First-principles data

1. monoclinic Cs₆H₃ClF₂ (space group C2/m, no. 12): r2SCAN+SOC r2SCAN gap with the coupling 3.62 eV
2. CdBeSe2 (space group P-4m2): r2SCAN+SOC r2SCAN gap with the coupling 1.92 eV
3. monoclinic zinc azide (Zn(N₃)₂) (space group C2, no. 5): r2SCAN+SOC r2SCAN gap with the coupling 3.97 eV
4. cubic PuBaCs₂O₆ (space group Fm3̄m, no. 225): r2SCAN+SOC r2SCAN gap with the coupling 0.21 eV
5. TlBa2NbO6 (space group I4/m): r2SCAN+SOC r2SCAN gap with the coupling 2.57 eV
6. tetragonal barium calcium tungstate (Ba₂CaWO₆) (space group I4/m, no. 87): r2SCAN+SOC r2SCAN gap with the coupling 3.32 eV; vs observed: optical gap 3.6 eV (at room temperature, from the onset of optical absorption)
7. orthorhombic ordered SrZr₀.₂Ti₀.₈O₃ (space group Cmmm, no. 65): r2SCAN+SOC r2SCAN gap with the coupling 2.39 eV; vs observed: SrZr0.2Ti0.8O3 (alloy, Pm-3m): band gap 3.19 eV (nanostructure, UV-visible absorption onset)
8. rhombohedral Mg₃CaFr₄F₁₂ (space group R3̄m, no. 166): r2SCAN+SOC r2SCAN gap with the coupling 7.05 eV
9. monoclinic Al₉Mg₄CuSi₉O₃₆ (space group P2, no. 3): r2SCAN+SOC r2SCAN gap with the coupling 2.58 eV
10. orthorhombic Li₂FrH₃ (space group Cmcm, no. 63): r2SCAN+SOC r2SCAN gap with the coupling 3.73 eV
11. Zn4AsNBr2 (space group I-4): r2SCAN+SOC r2SCAN gap with the coupling 1.59 eV
12. monoclinic Cs₄BrClF₂ (space group P2/m, no. 10): r2SCAN+SOC r2SCAN gap with the coupling 5.18 eV